First-principles data

Stillinger-Weber (force field) predicts that an isolated sheet of MoSSe (in-plane strain: +1.2%, biaxial) has a lowest optical phonon at the zone centre (negative if imaginary) of 124.2 cm⁻¹. GGA-PBEsol predicts that In2GaS3 in P-3m1 has an energy of formation of -0.5 eV/atom. GGA-PBEsol predicts that B4N3P in Cm, No. 8 (+1.5% biaxial (001) strain at constant perpendicular cell length) (remark: without LO-TO splitting) has a top optical phonon of 1058 cm-1. GGA-PBE predicts that trirutile Cr2TeO6 (-0.75% biaxial strain parallel to (001)) (remark: not the ground state) has a volume of 11 Å³/atom. In the lab, unstrained Cr2TeO6 (P42/mnm) shows a volume of 10.35 Å³/atom (diffraction). MACE-MPA-0 (machine-learned potential) gives NbOS in Pmn21, No. 31 a volume of 16 Å³/atom. GGA-PBEsol predicts that SnSi2O6 in C2, No. 5 ([100] axis strained uniaxially by -1.5%) has a longest distance from O to its first shell of neighbours of 1.636 Å and a mean transverse strain of 0.397 %. PET-OMat-S (machine-learned potential) predicts that BiGaSr2O6 in Fm-3m, No. 225 (in the Sr2GaTaO6 lattice) has a shear modulus (Hill average) of 90.09 GPa, a Young's modulus (Hill average) of 231.5 GPa, an elastic constant C11 of 320.9 GPa, an elastic constant C12 of 108.3 GPa, an elastic constant C44 of 80.65 GPa and a Poisson's ratio (Hill average) of 0.285. rev-vdW-DF2 predicts that AlBN2 in Pmm2, No. 25 (pressure: 4.5 GPa) (remark: doubtful) has a hole mass (harmonic mean over directions) of 1.084 m_e. LDA (VWN) gives TaMoSTe3 in P3m1, No. 156 a computed band gap of 0.0 eV. PET-OMAD-S (machine-learned potential) gives In2GaSbAs2 in P3m1 a lowest optical phonon at the zone centre (negative if imaginary) of 36.35 cm⁻¹. SevenNet-l3i5+D3(BJ) (machine-learned potential) gives Al2GaInO6 in R3, No. 146 (-1% biaxial strain parallel to (0001)) a volume of 10 Å³/atom. GGA-PBEsol gives Bi2AuTl in P4/mmm, No. 123 (remark: doubtful: the k-mesh, or the interpolation on it, may be too coarse) a density of states within about 0.2 eV of the Fermi level of 0.540 states/eV per atom and a mean Fermi velocity of 7.969 10⁵ m/s. GGA-PBE gives zinc-blende GaP a shear modulus (Hill average) of 51.30 GPa, a Young's modulus (Hill average) of 125.7 GPa, an elastic constant C11 of 124.8 GPa, an elastic constant C12 of 52.04 GPa and an elastic constant C44 of 64.57 GPa. Measurements on it find a shear modulus of 58 GPa (zincblende, isotropic polycrystal average), a Young's modulus of 140 GPa, a C11 of 140.5 GPa (298 K), a C12 of 62 GPa (cubic) and a C44 of 70.47 GPa (single crystal, 300 K). GGA-PBE gives Ti2LaLiO6 in I-42m, No. 121 (pressure: 4.5 GPa) (remark: doubtful) a hole mass (harmonic mean over directions) of 2.475 m_e. EAM (force field) gives TaW2 in Fmmm, No. 69 a volume of 16 Å³/atom. PBE+D3(BJ) predicts that Mo4SSe4Te3 in P3m1, No. 156 (+2% biaxial strain parallel to (0001)) has a volume of 22 Å³/atom.